Simulation summary

[PET-OMAD-S (machine-learned potential)] ordered Sn0.5Ge0.25Si0.25 [P3m1]: lowest q = 0 optical phonon frequency ν_opt (minus sign if imaginary) = 41.92 cm⁻¹
[DFT-PBEsol] SrFeCO2 [P4/mmm], +1.5% uniaxial strain along [001], other dimensions held: D(E) averaged from about 0.2 eV below to about 0.2 eV above EF = 0.370 states/eV per atom, spin polarization near EF = -6.93 %, maximum spin magnetic moment on a single atom = 2.158 Bohr magnetons
[PBE+U] FeMn2Ti2O8 [Cmce]: formation energy from the elements = -2.6 eV per atom
[DFT-PBE] Ca5As3H [P6_3/mcm], ε_biax = -2% in the (0001) plane: average volume per atom = 23 Å^3/atom
[DFT-PBEsol] BaSrZr2O6 [Amm2], ε_biax = -3% in the (100) plane (remark: doubtful): directionally averaged hole effective mass (harmonic mean) = 1.220 m_e
[DFT-PBEsol] CoNi3Si8 [Pm-3m]: formation energy from the elements = -0.5 eV per atom
[DFT-r2SCAN] BaCd2PAs [P4mm]: average volume per atom = 30 Å^3/atom
[DFT-PBE] magnesium monosulfide (MgS) [P6_3mc], -1.5% strain along [1-100], no Poisson relaxation: strain energy Es = 1.394 meV/atom, uniaxial stress σ (positive in tension) = -1.297 GPa
[r2SCAN+rVV10] trigonal iridium ditelluride, +3% biaxial (0001) strain at constant perpendicular cell length: D(E) averaged from about 0.2 eV below to about 0.2 eV above EF = 0.584 states/eV per atom, average vF = 5.609 10⁵ m/s
[LAK] LaMnSi2 [Cmcm]: D(E) averaged from about 0.2 eV below to about 0.2 eV above EF = 0.444 states/eV per atom, spin polarization near EF = -14.14 %, maximum spin magnetic moment on a single atom = 3.418 Bohr magnetons; vs measured: ordered moment 2.07 μB (for Mn, 2 K, neutron powder diffraction)
[SevenNet-0 (machine-learned potential)] Ru3Co6Ni5 [P3m1]: average volume per atom = 12 Å^3/atom
[DFT (LDA)] Sr2SbNbO6 [P4/mmm] (remark: doubtful: it includes the strain energy of another functional's geometry): formation energy from the elements = -2.7 eV per atom
[PET-MAD-S 1.6 (machine-learned potential)] Ag2InSn [P4/mmm], +2% biaxial strain in the (001) plane: strain energy Es = 4.690 meV/atom, average in-plane stress (σxx + σyy)/2 (tensile > 0) = 1.657 GPa
[DFT-r2SCAN] TiTaNb2N4 [P3m1], ε_biax = -1.5% in the (0001) plane: average volume per atom = 10 Å^3/atom
[PBE+D3(BJ)] zirconium disulphide (ZrS2) [P-3m1]: lowest q = 0 optical phonon frequency ν_opt (minus sign if imaginary) = 156.9 cm⁻¹, average electronic part of the relative permittivity = 10.12; vs measured: electronic permittivity 9.23 (in the basal plane, infrared reflectivity)
[DFT-PBEsol] CaPb3Se2S2 [P4/mmm]: second-order elastic constant C44 = 18.79 GPa